Calculated properties

## orthorhombic magnesium silicon nitride [Pna2<sub>1</sub>], +1.6% (001) biaxial strain
PBEsol results
static dielectric constant κ: 9.2
expt.: unstrained MgSiN2 (Pna21): static permittivity = 10 (powder)

## marcasite-type FeSe2 [Pnnm], +3% biaxial strain in the (010) plane
r2SCANh results
computed minimum direct band gap: 1.947 eV